According to GGA-PBEsol, NZr<sub>2</sub> (No. 136) has a N(E) within ~0.2 eV of E<sub>F</sub> of 0.523 states/eV per atom, a ħω_p (directional average) of 4.027 eV, a bare in-plane plasma frequency ω<sub>p</sub>,ab of 3.323 eV, an ω<sub>p</sub> ∥ c of 5.154 eV, a product of resistivity and electron mean free path, averaged over directions of 14.06 10⁻¹⁶ Ω m² and an in-plane ρλ product of 20.61 10⁻¹⁶ Ω m². According to revPBE0, CaCdO<sub>4</sub>V (No. 8) has a calculated bandgap energy of 3.86 eV. According to GLLB-SC, AlBN<sub>2</sub> (No. 115) ((110) plane strained biaxially by +0.75%) has a calculated bandgap energy of 5.38 eV. According to r²SCAN, Ba<sub>2</sub>HfO<sub>4</sub> (No. 139) has a density of 7.339 g/cm³, an avg. NN distance r<sub>NN</sub> of 2.250 Å, a cell length a of 4.166 Å, a c-axis lattice parameter of 13.48 Å and an average nearest-neighbor distance at the 6-coordinate Hf site of 2.090 Å. According to r²SCAN, Al<sub>2</sub>B<sub>2</sub>GaSb<sub>5</sub> (No. 160) (-0.5% [0001] uniaxial strain) (remark: without LO-TO splitting) has a maximum zone-center phonon frequency (no LO-TO splitting) of 575 cm^-1. Measurements on CuO (C2/c) find a volume of 10.11 Å³/atom (diffraction). According to HSE, CuO (No. 131) has a volume of 10.9 Å³ per atom. According to GGA-PBEsol, AlInO<sub>6</sub>W (No. 149) ((10-10) plane strained biaxially by +1%) has a static dielectric constant κ of 30.6. At the r²SCAN level, BaAuZnIn (R3m) shows a N(E) within ~0.2 eV of E<sub>F</sub> of 0.742 states/eV per atom and a mean carrier speed at the Fermi energy of 3.950 10⁵ m/s. According to PET-OMat-S+D3(BJ) (machine-learned potential), ZrSe2 (R-3m) (+0.75% biaxial strain in the (0001) plane) has a strain energy per atom of 1.011 meV atom⁻¹ and a mean biaxial stress (tension positive) of 0.874 GPa. According to MACE-MPA-0 (machine-learned potential), Sr2YSbO6 (C2/m) has a B<sub>0</sub> of 129 GPa. At the OFR2 level, Cd<sub>4</sub>HgO<sub>5</sub> (No. 87) (remark: doubtful: it includes the strain energy of another functional's geometry) shows a formation energy of -0.97 eV per atom. At the HLE17 level, HfS<sub>2</sub>Se<sub>2</sub>Te<sub>2</sub>Zr<sub>2</sub> (No. 8) ((001)-plane biaxial strain: +2.4%, cell clamped out of plane) (remark: doubtful: so small a gap may close between the k-points) shows a calculated bandgap energy of 0.06 eV.